hexagonal Sn3Hf5 (space group P63/mcm, no. 193) by vdW-DF-cx → ΔHf -0.43 eV atom⁻¹
triclinic Mo10Ag6O33 (space group P-1, no. 2) by DFT (LDA) (remark: it relaxed far from the starting structure) → ΔHf -1.83 eV atom⁻¹
CsCl-type AuEr by r²SCAN+D3 → ΔHf -0.96 eV atom⁻¹
ScRh3 (space group Pm-3m) by rev-vdW-DF2 → ΔHf -0.62 eV atom⁻¹ [experiment: formation enthalpy = -206.8 kJ/mol (powder, direct synthesis calorimetry)]
MgAl2O4 spinel (space group Fd-3m) by vdW-DF2 → ΔHf -3.34 eV atom⁻¹ [experiment: formation enthalpy = -2299.1 kJ/mol (spinel, 298.15 K, about 15% inversion)]
rhombohedral CsIO3 (space group R3m, no. 160) by BEEF-vdW → ΔHf -0.99 eV atom⁻¹ [experiment: CsIO3 (phase not stated): formation enthalpy = -525.9 kJ/mol (298 K)]
Y2Mo4O15 (space group P21/c) by PBE+D3 (remark: D3 may have made this false) → ΔHf -2.45 eV atom⁻¹
forsterite (Mg2SiO4) by SCAN → ΔHf -3.12 eV atom⁻¹ [experiment: formation enthalpy = -2174 kJ/mol, or -3.2189 eV/atom (298 K)]
orthorhombic ZnSm2BaO5 (space group Pnma, no. 62) by DFT-PBEsol → ΔHf -2.88 eV atom⁻¹
Heusler SnVNi2 (space group Fm-3m, no. 225) by PBE+D3 → ΔHf -0.15 eV atom⁻¹
BiAgCs2Br6 double perovskite by HSE06, corrected for spin-orbit coupling → ΔHf -1.21 eV atom⁻¹
tetragonal AuCsI3 perovskite by vdW-DF3-opt2 → ΔHf -0.72 eV atom⁻¹
rhombohedral Fe2YbO4 (space group R-3m, no. 166) by optB88-vdW → ΔHf -2.08 eV atom⁻¹
monoclinic V2Ba2Te2O11 (space group P21/m, no. 11) by vdW-DF-cx → ΔHf -2.27 eV atom⁻¹
LiIn (space group Fd-3m) by revPBE → ΔHf -0.25 eV atom⁻¹
magnesiochromite (Cr2MgO4) by DFT-PBE → ΔHf -2.22 eV atom⁻¹ [experiment: formation enthalpy = -1784 kJ/mol (298.15 K, assessed experimental thermochemistry)]
Rb2Cu2TiS4 (space group P42/mcm) by vdW-DF-cx → ΔHf -1.12 eV atom⁻¹
β-AgI by AM05 → ΔHf -0.20 eV atom⁻¹ [experiment: formation enthalpy = -14.9 kcal/mol (hexagonal)]
ZnSb2O6 (space group P42/mnm) by r²SCAN0 → ΔHf -1.63 eV atom⁻¹
monoclinic TiCl4 (space group P21/c, no. 14) by DFT-PBE (remark: it relaxed far from the starting structure) → ΔHf -1.66 eV atom⁻¹
monoclinic VAlTe2O8 (space group P21/c, no. 14) by DFT-PBEsol → ΔHf -1.87 eV atom⁻¹
Co2VGa (space group Fm-3m) by PET-OMATPES (a learned potential that was trained on r²SCAN), at its own relaxed structure and not DFT's → ΔHf -0.33 eV atom⁻¹ [experiment: formation enthalpy = -113 kJ/mol, or -0.294 eV per atom (at 298 K, by direct synthesis calorimetry)]
monoclinic Mn3Sm2Sb4S12 (space group C2/m, no. 12) by PBE+U → ΔHf -0.90 eV atom⁻¹
orthorhombic Sr2Si5N8 (space group Pmn21, no. 31) by DFT-PBE → ΔHf -1.16 eV atom⁻¹